Simulation summary

| Compound | Symmetry | Case | Theory | Remark | Result | lab value |
|---|---|---|---|---|---|---|
| HfZrCS | P-3m1 | neutral S-on-C antisite (next to 6 Zr), 32-atom cell, from the pure elements | SevenNet-l3i5 (machine-learned potential) | - | formation energy -0.4 eV | - |
| Cu2BiO3 | P21/c | - | PBEsol | - | elastic Debye temperature 235.7 K | - |
| chromium oxide trifluoride (CrOF₃) | P4₁ | - | HSE06 | - | calculated widest gap near the Fermi level 4.098 eV; calculated gap between filled and empty levels 4.098 eV; largest spin moment on one atom 0.938 μB | - |
| CoSi | Pnma | (100) surface, 7.9 Å film | LDA | doubtful: it includes the strain energy of another functional's geometry | surface energy 3.4 J/m² | - |
| Co₃Ag₃Cu₂ | R3m | - | PBEsol | - | formation energy 0.3 eV per atom | - |
| KTiPSe5 | C2/m | (001) surface, 13.1 Å film | r2SCAN | - | surface energy 0.1 J/m² | - |
| zirconium oxide (ZrO₂) | C2/m | neutral vacant Zr site (site 1 of 2), 36-atom cell, O-rich | r2SCAN | doubtful: two programs disagree under PBEsol | formation energy 7.7 eV | - |
| Ba₂AgSi | - | (11-20)-oriented film, about 9 Å thick (on the ordered crystal's own axes), with Zn for the outermost Ag | HSE06 | - | work function 2.5 eV | - |
| rock salt lead(II) selenide | Fm-3m | Gd incorporated on the Pb sublattice, 1 in 16 | HISS | - | calculated widest gap near the Fermi level 0.884 eV; calculated gap between filled and empty levels 0.000 eV | undoped PbSe (Fm-3m): band gap = 0.26 eV (295 K, optical absorption edge) |
| Cs₂SnBr₂Cl₂I₂ | Fmmm | - | r2SCAN | - | formation energy -1.5 eV per atom | - |
| FeNiPt₅ | Imm2 | - | EAM (force field) | - | shear modulus (Hill average) 67.90 GPa; Young's modulus (Hill average) 187.3 GPa; highest zone-centre vibration of the computed cell 212.8 cm⁻¹; energy of mixing from FeNi6 and FePt6 in the Immm structure -97.11 meV/atom; Poisson's ratio (Hill average) 0.379; longitudinal speed of sound in a polycrystal 4.303 km/s | - |
| C40 niobium disilicide | P6₄22 | (11-20) slab, 4.0 Å film | SevenNet-0 (machine-learned potential) | - | surface energy 1.6 J/m² | - |
| Y2Zn6Ge3 | P-62m | (10-10) surface, 6.5 Å film | HSE06 | - | calculated band gap 0.0 eV | - |
| HfZr2S6 | P-31m | - | PET-MAD-S 1.6+D3(BJ) (machine-learned potential) | - | volume 23 Å³ per atom | - |
| Cr4ZnC2P | P-6m2 | Al substituting for Zn, 1 in 4 | r2SCAN | doubtful | lattice constant a 2.936 Å; lattice constant c 11.82 Å; mean distance from the doped site to its 12 nearest neighbours 2.822 Å; change in volume per atom 3.756 % | - |
| ScCoBN | P4/nmm | (100) slab, 8.2 Å film | PET-OMat-S (machine-learned potential) | - | surface energy 2.1 J/m² | - |
| NaRhSe₂ | R-3m | Ni incorporated on the Rh sublattice, 1 in 7 | r2SCAN | - | substitution energy 0.8 eV | - |
| Mg2STe | R3m | (11-20) surface, 8.5 Å film | HSE06 | - | mean distance to the nearest neighbour 2.484 Å; distance between the film's outermost nuclei 7.362 Å; shortest distance between two atoms 2.366 Å | - |
| Zn₃Ga₂Ge₃N₈ | P-4 | neutral vacant Ga site (site 1 of 2), 32-atom cell | HSE06 | doubtful: the run may have ended in a false, metastable or unconverged electronic or spin state | calculated widest gap near the Fermi level 1.156 eV; calculated gap between filled and empty levels 0.000 eV; net spin moment of the cell 1.002 μB; largest spin moment on one atom 0.175 μB | - |
| LuIrSn | P-62m | (10-10) slab, 12.9 Å film | HSE06 | doubtful: it includes the strain energy of another functional's geometry | surface energy 1.5 J/m² | - |
| Sc₅Sb₄S | I4/mmm | (001) slab, 14.2 Å film | HSE06 | - | density of states within about 0.2 eV of the Fermi level 0.190 states/eV per atom | - |
| ordered Hg₀.₅Zn₀.₅Te | I-42d | - | r²SCAN0 | - | calculated band gap 1.9 eV | - |
| Mo₂VReTe₈ | Imm2 | neutral Re-on-Mo antisite, 24-atom cell, from the pure elements | r²SCAN+rVV10 | doubtful | formation energy 1.5 eV | - |
| Zr₆CoAs₂ | P31m | neutral interstitial Zr, 27-atom cell, from the pure elements | PBEsol | - | formation energy 5.0 eV | - |